Task: estimate the r2SCAN+rVV10 result for Ba3Bi2O [Pbam].
Answer: hull distance 28 meV atom⁻¹, cohesive energy 4.12 eV atom⁻¹, theoretical density 6.69 g cm⁻³ and energy of formation including the spin-orbit interaction -1.681 eV atom⁻¹

Task: estimate the r2SCAN result for Ti3CrCo2 [Cmmm].
Answer: heat of formation -0.2 eV atom⁻¹

Q: What does r2SCAN give for trigonal Zr₈Sn₂C₃N₃ [P-3m1]?
A: The shear modulus G is 115 GPa, the modulus of elasticity is 285 GPa, the lateral contraction ratio ν is 0.24, the theoretical density is 7.19 g cm⁻³, the K is 181 GPa and the elastic anisotropy (universal index) is 0.01.

Task: estimate the r2SCAN result for orthorhombic PaSc₂Co₂ [Immm].
Answer: ωp 3.68 eV, √⟨v_F²⟩ 3.23 ×10⁵ m/s, bulk resistivity × electron mean free path 12.8 ×10⁻¹⁶ Ω m², lowest plasma frequency ωp 1.85 eV, ħω_p (max) 4.54 eV and resistivity–mean free path product along the best axis 8.25 ×10⁻¹⁶ Ω m²

Q: What does r2SCAN give for triclinic SrMoN₃ [P1]?
A: The ΔE(VB1–VB2) is 0.54 eV.

Task: estimate the r2SCAN result for tetragonal Sr₂Pd₄AuSb₃ [P-4m2].
Answer: heat of formation -0.8 eV atom⁻¹

Task: estimate the r2SCAN result for trigonal Zr₈Al₂C₃N₃ [P-3m1].
Answer: reflectivity for light of wavelength 450 nm 48 %, reflectivity for light of wavelength 550 nm 58 %, reflectivity for light of wavelength 633 nm 57 % and reflectivity for light of wavelength 650 nm 57 %

Q: What does r2SCAN give for SrYNi2Ge4 [Amm2]?
A: The atomic volume is 19 Å³ per atom.

Task: estimate the r2SCAN result for orthorhombic Sr₂Ca₅Sn₃N₂ [Cmmm].
Answer: color coordinate L* 69, CIE 1976 a* coordinate 2, b* value -2 and C* (CIELAB color) 3

Q: What does r2SCAN give for Y4MgRh [F-43m]?
A: The Bader partial charge averaged over Y sites is 0.99 e and the Bader partial charge averaged over Rh sites is -2.79 e.

Task: estimate the r2SCAN+rVV10 result for monoclinic Ac₄RhPtBr₂ [P2/m].
Answer: reflectivity for light of wavelength 450 nm 29 %, reflectivity for light of wavelength 550 nm 30 %, reflectivity for light of wavelength 633 nm 41 % and reflectivity for light of wavelength 650 nm 43 %

Q: What does r2SCAN shifted to the HSE06 gap give for type-II clathrate silicon?
A: The direct absorption coefficient at 589 nm is 0.22 per μm and the ideal solar cell efficiency for a 0.5 μm thick absorber with direct absorption only is 11.4 %.

Task: estimate the r2SCAN result for LiY2AlO [P4/mmm].
Answer: number of electrons in occupied 4d states per Y atom 1.9, EF-referenced center of mass of the occupied Y 4d partial DOS -2.34 eV, number of electrons in occupied 3p states per Al atom 2.7, EF-referenced center of mass of the occupied Al 3p partial DOS -1.35 eV, number of electrons in occupied 2p states per O atom 5.0 and EF-referenced center of mass of the occupied O 2p partial DOS -5.45 eV

Task: estimate the r2SCAN result for orthorhombic CsMg₂P₃O₁₀ [Pbcn].
Answer: atomic volume 15 Å³ per atom
In the lab, it shows a volume of 14.72 Å³/atom (293 K, diffraction).

Task: estimate the r2SCAN result for orthorhombic AgAlSbS₄ [Imma].
Answer: number of electrons in occupied 3p states per S atom 4.7 and EF-referenced center of mass of the occupied S 3p partial DOS -3.50 eV

Q: What does r2SCAN+U give for tetragonal CuMgFeF₆ [P4₂nm]?
A: The atomic volume is 11 Å³ per atom.